First-principles data

- Ru5RhPt2 in P3m1: r²SCAN volume 14.1 Å³ per atom
- C in R-3m: rVV10 volume 9.1 Å³ per atom [measured: C (Fd-3m): volume 5.67 Å³/atom (293 K, diffraction)]
- BaAg2SiO3Se in Cmm2, +1% biaxial strain in the (100) plane: r²SCAN volume 18.1 Å³ per atom
- NpSi3 in P4/mmm: OFR2 volume 15.8 Å³ per atom
- SiF4 in Fdd2: rev-vdW-DF2 volume 15.3 Å³ per atom [measured: SiF4 (I-43m): volume 15.83 Å³/atom (diffraction)]
- Y4InS3 in I4/mmm: r²SCAN volume 23.5 Å³ per atom
- chalcopyrite CdSiAs2 in I-42d: r²SCAN volume 24.0 Å³ per atom
- Hf3Cr2C2N3 in R3m: GGA-PBEsol volume 10.4 Å³ per atom
- ZrCo2Ge3 in I4/mmm, -3% biaxial strain in the (001) plane: GGA-PBEsol volume 14.4 Å³ per atom
- MgAl2GeO6 in P-3m1, -1.6% biaxial strain in the (0001) plane: r²SCAN+D3(BJ) volume 10.1 Å³ per atom
- TiNb2Mo3 in Cmmm, -0.75% biaxial strain parallel to (010): GGA-PBEsol volume 15.9 Å³ per atom
- CaAl2Te4 in I422, +3% biaxial strain parallel to (110): HSE06 volume 33.0 Å³ per atom
- MnSn2 in I4/mcm, +2.4% biaxial strain parallel to (110): PET-OMat-S (machine-learned potential) volume 20.2 Å³ per atom [measured: unstrained MnSn2 (I4/mcm): volume 19.94 Å³/atom (157 K, diffraction)]
- C4H3N3 in Pc, at 6 GPa: rVV10 volume 8.4 Å³ per atom [measured: C4H3N3 (Pc) at ambient pressure: volume 10.74 Å³/atom (158 K, diffraction)]
- Pd5Cu4 in I4/mmm, -2% biaxial strain in the (100) plane: r²SCAN volume 13.3 Å³ per atom
- LaPdCuZn in R3m: r²SCAN+SOC volume 20.0 Å³ per atom
- Ti3ZrC3 in Cmcm: HISS volume 12.0 Å³ per atom
- Na2InGaTe4 in Amm2: GGA-PBEsol volume 35.6 Å³ per atom
- WAl in I4_1/amd: GGA-PBEsol volume 15.1 Å³ per atom
- RePd7Pt in Imm2: r²SCAN volume 14.9 Å³ per atom
- La4Ag2PbGa in R-3m: PET-OMat-S (machine-learned potential) volume 29.1 Å³ per atom
- ordered Ga0.5Al0.5P0.5As0.5 in Pmm2, -2% biaxial strain parallel to (001): GGA-PBEsol volume 21.0 Å³ per atom
- FeMoCo16 in C2/m: EAM (force field) volume 11.4 Å³ per atom
- Cd4ZnHgSe5Te in Cm, +1.5% strain applied along the [001] axis: HSE06 volume 29.2 Å³ per atom